First-principles data

| compound | space group | case | experiment | functional | remark | result |
|---|---|---|---|---|---|---|
| CaMnAl₆ intermetallic | P4/mmm | - | - | DFT-PBEsol | - | volume 18.8 Å³/atom |
| HfFeSi | P4/nmm | - | - | DFT (r2SCAN) | - | density 9.764 g/cm³; mean distance to the nearest neighbour 2.436 Å; lattice constant a 3.819 Å; mean distance from the Hf site to its 10 nearest neighbours 2.797 Å |
| Mo₄Ag intermetallic | I4/m | - | - | PET-OMat-S (machine-learned potential) | without LO-TO splitting | top optical phonon 219 cm-1 |
| C₁₆H₁₂N₈Te₂ | P-1 | - | - | PET-OMat-S+D3(BJ) (machine-learned potential) | without LO-TO splitting | top optical phonon 3135 cm-1 |
| PbHg₃SSe₃ | P3m1 | biaxially strained by -3% in the (0001) plane | - | hybrid DFT (HSE06) | - | volume 29.8 Å³/atom |
| nickel cobalt silicide Ni₂CoSi | F-43m | - | - | hybrid DFT (HSE06) | - | density of states within about 0.2 eV of the Fermi level 0.437 states/eV per atom; mean Fermi velocity 3.985 10⁵ m/s; shear modulus (Hill average) 59.07 GPa; Young's modulus (Hill average) 164.1 GPa; elastic constant C11 273.7 GPa; elastic constant C12 233.4 GPa |
| ReSnS₂Se₂ | P-3m1 | - | - | rVV10 | - | density of states within about 0.2 eV of the Fermi level 0.552 states/eV per atom; spin polarisation near the Fermi level 58.66 %; largest spin moment on one atom 0.753 μB |
| Ba2MnWO6 | C2/m | on the lattice of Sr2MnWO6 | unstrained Ba2MnWO6 (cubic double perovskite, Fm-3m): ordered moment 4.5 μB (for Mn, 2 K, neutron powder diffraction) | hybrid DFT (HSE06) | - | largest spin moment on one atom 4.345 μB |
| Li5MnPt6 | Immm | - | - | DFT (r2SCAN) | not the ground state | bulk modulus 112 GPa |
| Fe₃Pd intermetallic | Cmmm | - | - | DFT-PBEsol | - | calculated band gap 0.00 eV |
| Hf₃Zr₃PtNi intermetallic | R3 | - | - | PET-OMat-S (machine-learned potential) | - | lowest optical phonon at the zone centre (negative if imaginary) 61.48 cm⁻¹ |
| niobium tin carbide Nb₄SnC₃ | P6₃/mmc | - | - | DFT (r2SCAN) | - | density 8.083 g/cm³; mean distance to the nearest neighbour 2.306 Å; lattice constant a 3.188 Å; lattice constant c 24.58 Å; mean distance from the Sn site to its 12 nearest neighbours 3.102 Å |
| wurtzite BP | P6₃mc | shear strain of +2.25% between the [1-100] and [11-20] directions | unstrained BP (zincblende, F-43m): electron mass 0.67 m_e (300 K) | DFT (LDA) | - | mean electron mass 0.34 m_e |
| zirconium molybdenum selenide Zr₃MoSe₆ | R-3 | - | - | SevenNet-l3i5 (machine-learned potential) | - | energy of formation -1.14 eV/atom |
| Fe4Pt4Ni | I4/mmm | at 4 GPa | - | PBEsol+DMFT | - | largest lasting moment of a d shell in the paramagnet 2.365 μB; largest instantaneous moment of a d shell 2.688 μB |
| yttrium scandium indium nitride Y₂ScInN | P4/mmm | - | - | DFT-PBEsol | - | lowest optical phonon at the zone centre (negative if imaginary) 113.2 cm⁻¹ |
| sodium bismuth tantalum oxide NaBi₂TaO₆ | R3 | R3 configuration, 50% heteroatomic pairs | - | DFT-PBEsol | - | volume 14.2 Å³/atom |
| tantalum selenide Ta₂Se | P4/nmm | - | - | DFT (LDA) | - | density of states within about 0.2 eV of the Fermi level 0.652 states/eV per atom |
| wadsleyite (Mg2SiO4) | Imma | +3.6% biaxial strain in the (001) plane | unstrained Mg2SiO4 (Imma): volume 9.61 Å³/atom (diffraction) | DFT-PBEsol | - | volume 10.1 Å³/atom |
| ZrSe₂O₆ | P-3m1 | biaxially strained by -1.5% in the (0001) plane | unstrained ZrSe2O6 (phase not stated): density 4.3 g/cm³ | r²SCAN+D3(BJ) | - | lattice constant a 5.477 Å; lattice constant c 5.410 Å; density 4.078 g/cm³; mean distance to the nearest neighbour 1.726 Å; shortest distance from O to its first shell of neighbours 1.685 Å; longest distance from O to its first shell of neighbours 1.685 Å |
| niobium tin sulfide Nb₃SnS₆ | P6₃22 | - | - | BEEF-vdW | - | calculated band gap 0.00 eV |
| manganese cobalt nitride Mn₂CoN | P-6m2 | at the lattice parameters of Mn₂IrN | - | DFT-PBEsol | - | density of states within about 0.2 eV of the Fermi level 1.072 states/eV per atom; mean Fermi velocity 2.092 10⁵ m/s; spin polarisation near the Fermi level 24.56 %; largest spin moment on one atom 1.386 μB |
| indium silver selenide InAgSe₂ | P-42₁m | - | - | DFT-PBEsol | - | lowest optical phonon at the zone centre (negative if imaginary) 17.66 cm⁻¹ |
| HfSTe | Aem2 | shear strain of +2.25% between the [001] and [010] directions | - | r²SCAN+D3(BJ) | - | mean distance to the nearest neighbour 2.643 Å; shortest distance from Hf to its first shell of neighbours 2.530 Å; longest distance from Hf to its first shell of neighbours 2.545 Å |
| VW₃Se₇Te | P3m1 | - | - | TASK | - | net moment 0.08 μB/atom |
| ordered LaRhSi₀.₅Ge₀.₅N | Imma | pressurized to 2.5 GPa | - | DFT-PBEsol | - | volume 16.2 Å³/atom |
| Fe₃Co intermetallic | Immm | biaxially strained by +4.5% in the (010) plane | - | PBEsol+DMFT | - | largest lasting moment of a d shell in the paramagnet 2.325 μB; largest instantaneous moment of a d shell 2.642 μB |
| hexagonal Ni₃Sn | - | - | volume 12.89 Å³/atom (diffraction) | DFT-PBEsol | - | volume 12.4 Å³/atom |
| TiNi₂Pt intermetallic | P4/mmm | - | - | DFT (r2SCAN) | - | elastic Debye temperature 445.0 K |
| Ru₂CoPt₄Ag intermetallic | P4/mmm | - | - | DFT (LDA) | - | density of states within about 0.2 eV of the Fermi level 1.384 states/eV per atom; spin polarisation near the Fermi level -4.43 %; largest spin moment on one atom 1.788 μB |
| C4H7N3S2 | P21/c | - | - | HSE06+D3 | doubtful: the cells may differ in a second way, such as a distortion that only some of them made, so their differences needn't come from the stated change | calculated smallest direct gap 2.654 eV; hole mass (harmonic mean over directions) 1.465 m_e |
| WMo3S2Te6 | Imm2 | +1% biaxial strain in the (010) plane | - | MS2 | - | mean electron mass 0.59 m_e |